First-principles data

Fe₄Co₄SiGe₃ (#2) by DFT (r2SCAN) → calculated band gap Eg 0.00 eV
Sr₂SnO₄ (#138), +1% [001] uniaxial strain by PBEsol0 → calculated band gap Eg 5.21 eV; vs experimental value: unstrained Sr2SnO4 (Cmce): optical gap = 4.6 eV (roughly, at an unstated temperature, by optical absorption)
Ba₂In₂O₅ (#14) by DFT (PBEsol) → calculated band gap Eg 1.95 eV; vs experimental value: Ba2In2O5 (Ima2): optical gap = 2.94 eV (at an unstated temperature, by diffuse reflectance spectroscopy, on a polycrystal)
Ag₃Bi₂ (#12) by HSE12s → calculated band gap Eg 0.00 eV
Cs₃KAg₂P₂ (#6) by DFT (LDA) → calculated band gap Eg 0.82 eV
Cu₃AgAl₄O₈ (#166) by hybrid DFT (HSE06) → calculated band gap Eg 3.27 eV
HfPt₂S₂Se₄ (#156), (0001)-plane biaxial strain: -1.6% by sX-LDA → calculated band gap Eg 0.51 eV
hexagonal Pd₂Si, (101̄0) biaxial strain, ε∥ = +2%, ε⊥ = 0 by r2SCAN+rVV10 → calculated band gap Eg 0.00 eV; vs experimental value: unstrained Pd2Si (P-62m): band gap = 0 eV (a metal, no gap)
ScHfAu₄Si₂ (#38) by r2SCAN-L → calculated band gap Eg 0.00 eV
LaRh3B (Pm-3m) by DFT (PBEsol) → calculated band gap Eg 0.00 eV; vs experimental value: band gap = 0 eV (a metal, no gap)
ordered Si₀.₂₅Ge₀.₇₅ (#156) by LAK → calculated band gap Eg 0.73 eV
BaAg₂SiS₃Se (#1) by r2SCAN0 → calculated band gap Eg 2.77 eV
SnHg₃Se₄ (#121), -1% [100] uniaxial strain by hybrid DFT (HSE06) → calculated band gap Eg 0.73 eV
B₄P₂AsSb (#156) by hybrid DFT (HSE06) → calculated band gap Eg 0.70 eV
Sr₂CdGeN (#11), (001)-plane biaxial strain: -1% by hybrid DFT (HSE06) → calculated band gap Eg 0.00 eV
RhCo₂Ir₉ (#123), keeping the RhCo₂Ni₉ lattice by v2-sregTM → calculated band gap Eg 0.00 eV
Bi₂O₂Se (#139) by PBEsol+D3(BJ) → calculated band gap Eg 0.37 eV
Ag2GeS3 (Cc), -1.5% biaxial strain in the (001) plane by MN15 → calculated band gap Eg 3.08 eV; vs experimental value: unstrained Ag2GeS3 (Cmc21): band gap = 2.04 eV (powder, UV-vis diffuse reflectance)
Mn2Co3Al (Cmmm), +1% uniaxial strain along [001] by DFT (r2SCAN) → calculated band gap Eg 0.00 eV
Cu₂SiP₂ (#122) by SOGGA11-X → calculated band gap Eg 0.41 eV
ZnInAsSe (#160), (0001) biaxial strain, ε∥ = +4.5%, ε⊥ = 0 by DFT (PBEsol) → calculated band gap Eg 0.00 eV
C₁₀H₁₈Br₂N₄Se₂Sn (#2) by r2SCAN+D3(BJ) → calculated band gap Eg 3.68 eV
Mg3Pt2In2 (R-3m) by rSCAN → calculated band gap Eg 0.00 eV
CuInTe2 (Pmn21), -3% biaxial strain in the (001) plane by hybrid DFT (HSE06) → calculated band gap Eg 0.34 eV; vs experimental value: unstrained CuInTe2 (chalcopyrite, I-42d): band gap = 0.95 eV (298 K)